First-principles data

Compound & Symmetry & System & observed & Functional & Remark & Calculated band gap [eV] \\
\hline
BaHgSe2 & Amm2, no. 38 & +2% [100] uniaxial strain & unstrained BaHgSe2 (Pmc21): band gap 1.56 eV (optical diffuse reflectance spectroscopy) & HSE06 hybrid DFT & - & 1.85 \\
ordered Sn0.75Ge0.25O & P1, no. 1 & - & - & DD-PBE0 & - & 2.52 \\
InSe3 & P1, no. 1 & - & - & HSE06+D3(BJ) & - & 1.44 \\
Ag2CuSbS4 & I-42m, no. 121 & - & - & HSE06 hybrid DFT & - & 0.95 \\
Ni2Ag5 & C2/m, no. 12 & - & - & HSE06 hybrid DFT & - & 0.00 \\
Ba2Mg2P2O & I4/mmm, no. 139 & - & - & HSE06 hybrid DFT & - & 1.04 \\
ZrCu2Ga & P4/mmm, no. 123 & - & - & r2SCAN meta-GGA & - & 0.00 \\
Nb2V2CN3 & Pm, no. 6 & - & - & HSE06 hybrid DFT & - & 0.00 \\
Ag3In & P-6m2 & on the lattice of Ag3Al & - & N12-SX & - & 0.00 \\
hexagonal La2O3 & - & +1.2% [0001]/[11-20] shear strain & unstrained La2O3 (P-3m1): band gap 6.0 eV (indirect, approximate) & DD-PBE0 & - & 5.70 \\
MgScGaO4 & Imma, no. 74 & - & - & DFT-LDA & - & 2.87 \\
Zr3Ge3N8 & R-3m & - & - & r²SCANh & - & 2.24 \\
LuNi4Sn & Cmmm, no. 65 & - & - & GGA-PBEsol & - & 0.00 \\
CsTlTiCl5Br & Imm2, no. 44 & - & - & r2SCAN meta-GGA & - & 2.11 \\
Sc2TiS4 & Cmmm, no. 65 & - & - & PBEsol+DMFT & - & 0.00 \\
PrCrO3 & R-3c & - & PrCrO3 (Pnma): band gap 3.2 eV (powder, diffuse reflectance) & HSE06 hybrid DFT & doubtful & 3.77 \\